compound, space group, case, functional, remark, result, experimental value
ordered Ba0.5Ca0.5AgAs, P-3m1, uniaxial strain ε = +0.75% along [11-20], DFT (PBEsol), -, volume 24.1 Å³ per atom, -
Ti2Zr2O, P4/mmm, -, r2SCAN meta-GGA, -, "second-order elastic constant C33 215.1 GPa; second-order elastic constant C44 80.18 GPa; VRH Poisson's ratio 0.281; longitudinal wave velocity of the polycrystalline aggregate 6.415 km s⁻¹; speed of sound (shear waves, polycrystal) 3.538 km s⁻¹; Debye temperature from elastic constants 459.3 K", -
SnTe, P6_3/mmc, -, r2SCAN meta-GGA, -, ΔHf -0.20 eV/atom, SnTe (Fm-3m): formation enthalpy = -60.7 kJ/mol (298 K)
hexagonal CsNiF3, P63/mmc, spins ferromagnetic, DFT (PBEsol), -, ΔHf -2.14 eV/atom, -
RbAgSiBr6, P312, -, PBEsol+D3(BJ), doubtful, hole effective mass (harmonic mean over directions) 2.635 m_0, -
BaCr2O5, Pmmn, uniaxial strain ε = +3% along [001], DFT-LDA, -, largest local spin magnetic moment μ_spin 1.717 μ_B, -
ordered SnHgSe0.5Te1.5, R-3m, keeping the Pb2Hg2SeTe3 lattice, HSE06 hybrid DFT, -, theoretical band gap Eg 0.00 eV, -
Sn4S4SeTe3, P3m1, -1% biaxial strain in the (0001) plane, rev-vdW-DF2, -, theoretical band gap Eg 0.00 eV, -
RbLiWO4, P63, -, HSE06 hybrid DFT, -, volume 18.8 Å³ per atom, -
C2Cl4N3P, Cmcm, at 1.5 GPa, SevenNet-l3i5+D3(BJ) (machine-learned potential), -, volume 17.9 Å³ per atom, -
RuPt, Pm-3m, on the lattice of RuAl, PET-OMAD-S (machine-learned potential), -, second-order elastic constant C11 235.9 GPa; second-order elastic constant C12 543.8 GPa; second-order elastic constant C44 288.8 GPa, -
TeAsCl, P3m1, -, rev-vdW-DF2, -, volume 26.8 Å³ per atom, -
ordered SrPd2As1.5Sb0.5, P-4m2, -, DFT (PBEsol), -, DOS near EF (about ±0.2 eV) 0.500 states/eV per atom, -
Zr2MoSi2, P4/mbm, under +5.4% shear between [110] and [001], PBEsol+SOC, -, DOS near EF (about ±0.2 eV) 0.373 states/eV per atom, -
LaCuPb, P6_3mc, -, PET-OMat-S (machine-learned potential), -, volume 25.5 Å³ per atom, -
SrVF6, Fm-3m, on the lattice of SrMoF6, r2SCAN+SOC, -, net magnetization 0.12 μB per atom, -
RbKS5, Cm, keeping the RbKSe5 lattice, N12, -, hole effective mass (harmonic mean over directions) 1.052 m_0, -
Cu5Al6, Immm, -, DFT (PBEsol), -, lowest optical phonon frequency at Γ (imaginary shown as negative) 59.02 cm^-1, -
Fe4Sb5O13, P-1, -, DFT (PBEsol), not the ground state; without LO-TO splitting, top zone-centre optical mode 691 cm^-1, -
ordered AgAlS1.5Te0.5, C2, uniaxial strain ε = -0.8% along [001], PBE0, -, theoretical band gap Eg 3.30 eV, -
Zr3Pt2NiSi3, P3m1, -, HSE06 hybrid DFT, -, theoretical band gap Eg 1.29 eV, -
CeReIn5, P4/mmm, -, MACE-MPA-0 (machine-learned potential), -, B0 72 GPa, -
Ca2GeO4, I4/mmm, at 16 GPa, GLLB-SC, -, electron band mass 0.51 m_0, -
HfTi2NiSi4, Pm, -, WC, -, DOS near EF (about ±0.2 eV) 0.548 states/eV per atom, -
K2LiScBr6, P4/mcc, -, DFT (PBEsol), -, strong-absorption edge at α = 10 × 10⁴ cm⁻¹ 2.895 eV; reflectance at 589 nm 14.04 %; n at 589 nm 2.198; extinction coefficient k at 589 nm 0.000; n at 193 nm 2.203; extinction coefficient k at 193 nm 0.764, -
Mo4IrCoSi2, P-4m2, -, v2-sregTM, -, net magnetization 0.18 μB per atom, -
Fe2CoMn3, P2/m, (010) plane strained biaxially by -1.5%, CHGNet 0.3.0 (machine-learned potential), -, volume 10.4 Å³ per atom, -
MnFe3PtNi, Pmm2, at 2.5 GPa, r2SCAN meta-GGA, -, DOS near EF (about ±0.2 eV) 0.442 states/eV per atom; electron spin polarization in an energy window around EF -36.48 %; largest local spin magnetic moment μ_spin 3.595 μ_B, -
PuGa, I4/mmm, -, DFT (PBEsol), -, lattice parameter a 6.185 Å; c 8.465 Å; mass density 12.87 g/cc; mean nearest-neighbour (NN) spacing 2.844 Å; minimum nearest-neighbour distance for Ga 2.636 Å, -
HfVPtS6, Cm, -, HSE06 hybrid DFT, doubtful: it includes the strain energy of another functional's geometry, ΔHf -1.00 eV/atom, -
La4Ti3O12, R-3, "-3% biaxial strain in the (11-20) plane, other dimensions held", HSE06 hybrid DFT, -, theoretical band gap Eg 4.38 eV, "La4Ti3O12 (R-3): optical gap = 3.9 eV (at an unstated temperature, from a diffuse-reflectance Tauc plot, on a powder)"
TiNbMo3Al3, Pmm2, under +4.5% shear between [100] and [001], SevenNet-l3i5 (machine-learned potential), -, ΔE vs. the undeformed cell 7.417 meV/atom; shear stress 3.295 GPa, -